## orthorhombic lanthanum scandate
PBEsol results
a: 5.764 Å
lattice constant b: 8.039 Å
lattice constant c: 5.639 Å
mass density: 5.894 g/cc
mean nearest-neighbor separation: 2.144 Å
d_min(O–first shell): 2.085 Å
measured: a = 5.791, b = 8.095, c = 5.68 Å (diffraction, on the paper's own axes), density = 5.786 g/cm³ (perovskite, from unit-cell volume)

## YSc2InN4 (space group R3m), -1.2% biaxial strain in the (0001) plane
PBEsol results
a: 3.242 Å
lattice constant c: 31.84 Å
mass density: 6.007 g/cc
mean nearest-neighbor separation: 2.274 Å
d_min(In–first shell): 2.301 Å
maximum first-shell In–neighbour separation r_max: 2.327 Å

## Ba2MnReSb4 (space group I-4m2), uniaxial strain ε = +1.5% along [110]
PBE results
a: 4.369 Å
lattice constant c: 24.82 Å
mass density: 7.029 g/cc
mean nearest-neighbor separation: 3.000 Å
d_min(Re–first shell): 2.693 Å
maximum first-shell Re–neighbour separation r_max: 2.693 Å

## AlB3N4 (space group Pmm2), at 4 GPa
PBE+D3(BJ) results
a: 2.625 Å
lattice constant b: 6.107 Å
lattice constant c: 4.690 Å
mass density: 2.550 g/cc
mean nearest-neighbor separation: 1.493 Å
d_min(B–first shell): 1.360 Å

## Pr3CrB5C2 (space group Cmcm)
PBE results
a: 3.441 Å
lattice constant b: 16.04 Å
lattice constant c: 10.44 Å

## MnFeB8 (space group P2/m), uniaxial strain ε = -2% along [001]
PBE results
a: 4.575 Å
lattice constant b: 2.993 Å
lattice constant c: 5.201 Å
mass density: 4.599 g/cc
mean nearest-neighbor separation: 1.746 Å
d_min(Fe–first shell): 1.979 Å

## Ca2Mg2Fe6O13 (space group Pm)
PBE+U results
a: 5.420 Å
lattice constant b: 6.205 Å
lattice constant c: 8.556 Å
angle β between the conventional lattice vectors a and c: 99.70 deg

## Hg3AsSe4I, free-standing 2D crystal
PBEsol results
a: 7.628 Å
mean nearest-neighbor separation: 2.552 Å
height difference Δz between the highest and lowest atoms: 3.532 Å
d_min(I–first shell): 3.051 Å
maximum first-shell I–neighbour separation r_max: 3.051 Å

## MgBe2P2 (space group P-3m1)
LDA results
a: 3.601 Å
lattice constant c: 6.130 Å
mass density: 2.516 g/cc
mean nearest-neighbor separation: 2.274 Å
measured: a = 3.65, c = 6.222 Å (Guinier X-ray powder diffraction)

## SrSc2SnO6 (space group R32)
PBEsol results
a: 5.622 Å
lattice constant c: 14.02 Å
mass density: 5.092 g/cc
mean nearest-neighbor separation: 2.035 Å

## CuSn4 (space group Ccce), under biaxial strain of +1.5% in the (010) plane
PBEsol results
a: 6.383 Å
lattice constant c: 6.374 Å

## InAl2N3 (space group Cc), under biaxial strain of -0.75% in the (001) plane
PBEsol results
a: 9.665 Å
lattice constant b: 5.597 Å
lattice constant c: 6.116 Å
mass density: 4.944 g/cc
mean nearest-neighbor separation: 1.920 Å
d_min(In–first shell): 2.123 Å

## HfTi2VO8 (space group P2), uniaxial strain ε = -1% along [010]
LDA results
a: 5.363 Å
lattice constant b: 5.294 Å
lattice constant c: 5.549 Å
mass density: 5.455 g/cc
mean nearest-neighbor separation: 1.901 Å
d_min(V–first shell): 1.876 Å

## Ni2RuCuAl2 (space group P-4m2), at 5 GPa
PBEsol results
a: 4.063 Å
lattice constant c: 5.187 Å
mass density: 6.514 g/cc
mean nearest-neighbor separation: 2.366 Å
d_min(Ni–first shell): 2.378 Å
maximum first-shell Ni–neighbour separation r_max: 2.878 Å

## InGaAsSb (space group R3m), uniaxial strain ε = -1% along [0001]
PBEsol results
a: 4.320 Å
lattice constant c: 21.14 Å
mass density: 5.561 g/cc
mean nearest-neighbor separation: 2.604 Å
d_min(In–first shell): 2.618 Å
maximum first-shell In–neighbour separation r_max: 2.736 Å

## Sc4InN5 (space group Immm), under biaxial strain of +0.8% in the (010) plane
PBE results
a: 3.256 Å
lattice constant b: 4.534 Å
lattice constant c: 16.21 Å
mass density: 5.059 g/cc
mean nearest-neighbor separation: 2.254 Å
d_min(In–first shell): 2.267 Å

## zinc-blende ZnSe, under biaxial strain of +3% in the (111) plane
PBE results
a: 5.820 Å
mass density: 4.871 g/cc
mean nearest-neighbor separation: 2.486 Å
d_min(Zn–first shell): 2.486 Å
maximum first-shell Zn–neighbour separation r_max: 2.532 Å
lattice strain Δd/d_0 of the (111) planes: -1.727 %
measured: unstrained ZnSe (F-43m): density = 5.27 g/cm³ (Irtran 4); unstrained ZnSe (zincblende, F-43m): a = 5.67 Å (300 K)

## HfZrWC (space group P-6m2), -3% uniaxial strain along [0001]
r2SCAN results
a: 3.151 Å
lattice constant c: 15.00 Å
mass density: 11.99 g/cc
mean nearest-neighbor separation: 2.408 Å
d_min(Zr–first shell): 3.041 Å
maximum first-shell Zr–neighbour separation r_max: 3.181 Å

## InAl3Sb4 (space group Pmm2), under biaxial strain of -2.25% in the (100) plane
PBE results
a: 4.550 Å
lattice constant b: 8.755 Å
lattice constant c: 6.167 Å
mass density: 4.615 g/cc
mean nearest-neighbor separation: 2.679 Å
d_min(In–first shell): 2.812 Å

## Sb2SSeTe (space group R3m), -0.75% biaxial strain in the (0001) plane
PBE+D3(BJ) results
a: 4.027 Å
lattice constant c: 28.46 Å
mass density: 6.008 g/cc
mean nearest-neighbor separation: 2.863 Å
d_min(Te–first shell): 2.946 Å
maximum first-shell Te–neighbour separation r_max: 2.946 Å

## Fe3CoP4O16 (space group Pm)
PBE+U results
a: 4.871 Å
lattice constant b: 5.915 Å
lattice constant c: 9.899 Å
angle β between the conventional lattice vectors a and c: 90.60 deg

## Sn2PbSi (space group R3m), uniaxial strain ε = +2% along [0001]
r2SCAN results
a: 4.506 Å
lattice constant c: 22.60 Å
mass density: 5.925 g/cc
mean nearest-neighbor separation: 2.701 Å
d_min(Pb–first shell): 2.746 Å
maximum first-shell Pb–neighbour separation r_max: 2.957 Å

## tetragonal tungsten trioxide (space group P4/ncc), under biaxial strain of +3.6% in the (001) plane
r2SCAN results
a: 5.408 Å
lattice constant c: 7.804 Å
mass density: 6.746 g/cc
mean nearest-neighbor separation: 1.838 Å
d_min(W–first shell): 1.752 Å
maximum first-shell W–neighbour separation r_max: 1.924 Å
measured: unstrained WO3 (P21/c): density = 7.16 g/cm³ (crystalline, approximate); unstrained WO3 (P4/ncc): a = 5.288, c = 7.863 Å (diffraction)

## PbFCl (space group P63/mmc), uniaxial strain ε = -0.5% along [0001]
PBE results
a: 4.261 Å
lattice constant c: 8.346 Å
mass density: 6.622 g/cc
mean nearest-neighbor separation: 2.715 Å
d_min(Pb–first shell): 2.460 Å
maximum first-shell Pb–neighbour separation r_max: 2.460 Å
measured: unstrained PbFCl (matlockite, P4/nmm): density = 7.16 g/cm³ (calculated from measured cell, X-ray cell)